First-principles data

magnesium cadmium zinc selenide MgCdZn8Se10 (P3m1, No. 156)
functional: DFT (PBEsol)
effective mass of electrons: 0.10 m0

Sn2Ge2STe3 (Cm, No. 8), -2% (010) biaxial strain
functional: DFT (PBE)
calculated lowest direct band-gap energy E_dir: 0.372 eV

RuCoNi intermetallic (P3m1, No. 156), +1% (0001) biaxial strain
functional: PET-OMat-S (machine-learned potential)
volume per atom: 12 Å^3/atom

Sr3Ni2O5F2 (I4/mmm, No. 139)
functional: PBE+U
magnetic moment: 0.2 Bohr magnetons per atom

ordered ZnS0.5Se0.5 (P3m1, No. 156), +1% (0001) biaxial strain
functional: DFT (PBE)
remark: without LO-TO splitting
top zone-centre optical mode: 282 cm⁻¹

ordered HgS0.2Te0.8 (R3m, No. 160)
functional: PET-MAD-S 1.6 (machine-learned potential)
volume per atom: 34 Å^3/atom

HfZrCN (P3m1)
functional: DFT (PBE)
electronic DOS in a window of about ±0.2 eV centered on the Fermi energy: 0.317 states/eV per atom
mean magnitude of the group velocity on the Fermi surface: 5.087 10⁵ m/s

lithium silver fluoride LiAg2F6 (P321, No. 150)
functional: DFT (PBEsol)
calculated band gap: 0.0 eV

Sn2SiGeS4Se4 (C2, No. 5)
functional: DFT (r2SCAN)
average nearest-neighbor distance at the 4-coordinate Si site: 2.203 Å

ordered Si0.5Ge0.125Sn0.375 (R3m, No. 160), +0.8% (0001) biaxial strain
functional: DFT (PBE)
volume per atom: 27 Å^3/atom

lithium nickel phosphide LiNi6P4 (P-6m2, No. 187)
functional: SevenNet-0 (machine-learned potential)
enthalpy of formation: -0.6 eV atom⁻¹

niobium molybdenum sulfide NbMoS4 (P-6m2, No. 187), +3% (0001) biaxial strain
functional: DFT-LDA
density of states at the Fermi level: 0.469 states/eV per atom
energy relative to the unstrained structure: 25.18 meV atom⁻¹
average in-plane stress (tensile positive): 7.393 GPa

magnesium zinc oxide Mg5ZnO6 (C2/m, No. 12), applied [001]–[010] shear of +3%
functional: PBEsol+U
effective mass of electrons: 0.33 m0

MnAu2 intermetallic (I4/mmm, No. 139)
functional: WC
electronic DOS in a window of about ±0.2 eV centered on the Fermi energy: 0.312 states/eV per atom
mean magnitude of the group velocity on the Fermi surface: 8.020 10⁵ m/s
near-EF spin polarization: -0.90 %
largest on-site spin moment: 3.828 Bohr magnetons
expt.: ordered moment 3.04 μB (tetragonal, for Mn, 290 K)

graphite (carbon) (P6_3/mmc, No. 194), +1% (0001) biaxial strain
functional: rVV10
remark: doubtful
unit-cell parameter c: 6.749 Å
expt.: unstrained C (2H graphite, P63/mmc): a = 2.46, c = 6.708 Å

manganese metagermanate (R3c, No. 161), -1.2% (0001) biaxial strain
functional: MACE-MPA-0 (machine-learned potential)
volume per atom: 10 Å^3/atom
expt.: unstrained MnGeO3 (Pbca): volume 12.07 Å³/atom (diffraction)

GaInB2N4 (Cm, No. 8)
functional: DFT (PBEsol)
effective mass of electrons: 0.31 m0

lithium niobium oxide Li4NbO4 (I4/m, No. 87)
functional: DFT (PBEsol)
volume per atom: 11 Å^3/atom

barium zirconium tin oxide Ba4ZrSnO8 (C2/m, No. 12)
functional: rigid-ion Morse (force field)
volume per atom: 17 Å^3/atom

ordered Ga0.5Al0.5Bi (P-4m2, No. 115)
functional: DFT (PBEsol)
bulk modulus K: 42 GPa

Nb2CO (P3m1, No. 156)
functional: DFT (PBE)
direction-averaged resistivity scaling figure of merit (ρ0λ): 33.48 10⁻¹⁶ Ω m²
ab-plane ρ × λ: 29.33 10⁻¹⁶ Ω m²
ρ × λ parallel to the c axis: 46.72 10⁻¹⁶ Ω m²
νH: 0.394
longitudinal wave speed cL in a polycrystal: 6.225 km s⁻¹
polycrystalline shear wave velocity: 2.606 km s⁻¹

silica (P6_422, No. 181), -2.4% (11-20) biaxial strain
functional: non-SCC DFTB (tight binding)
volume per atom: 13 Å^3/atom
expt.: unstrained SiO2 (P6222): volume 13.23 Å³/atom (diffraction)

ordered ZrSe1.5Te0.5 (P3m1, No. 156), at the lattice parameters of W2Se3Te
functional: DFT (r2SCAN)
electronic DOS in a window of about ±0.2 eV centered on the Fermi energy: 0.605 states/eV per atom

Zn6S5Te (P3m1)
functional: DFT (PBE)
enthalpy of formation: -0.7 eV atom⁻¹

InTe (Fm-3m), -3% uniaxial strain along [001], other dimensions held
functional: DFT (PBE)
average nearest-neighbor distance: 3.049 Å
shortest In–X distance (X in the first shell): 3.049 Å
longest In bond length in the first coordination shell: 3.143 Å

tantalum nickel silicide Ta3NiSi4 (Pm, No. 6), biaxially strained by -4.5% in the (001) plane, cell otherwise fixed
functional: RPBE
remark: doubtful: the average over energy may be far from the value at the Fermi level itself, and can even change the other way
electronic DOS in a window of about ±0.2 eV centered on the Fermi energy: 0.405 states/eV per atom

Li8HfO6 (R-3)
functional: DFT (PBEsol)
mh* (harmonic average over directions): 1.225 m0

tungsten rhenium oxide WReO6 (Pmma, No. 51)
functional: MACE-MPA-0 (machine-learned potential)
remark: without LO-TO splitting
top zone-centre optical mode: 946 cm⁻¹

AgCuAl4 intermetallic (Cmmm, No. 65)
functional: DFT (PBE)
electronic DOS in a window of about ±0.2 eV centered on the Fermi energy: 0.309 states/eV per atom

ordered In0.5Al0.5Sb (P3m1, No. 156)
functional: PBE+SOC
calculated band gap: 0.0 eV

ordered GaP0.6As0.4 (R3m, No. 160), at the lattice parameters of Al5P3As2
functional: PET-OMat-S (machine-learned potential)
remark: without LO-TO splitting
top zone-centre optical mode: 365 cm⁻¹

chalcopyrite copper gallium sulfide (I-42d, No. 122)
functional: PBEsol0
calculated lowest direct band-gap energy E_dir: 2.735 eV
expt.: band gap 2.43 eV (chalcopyrite, direct)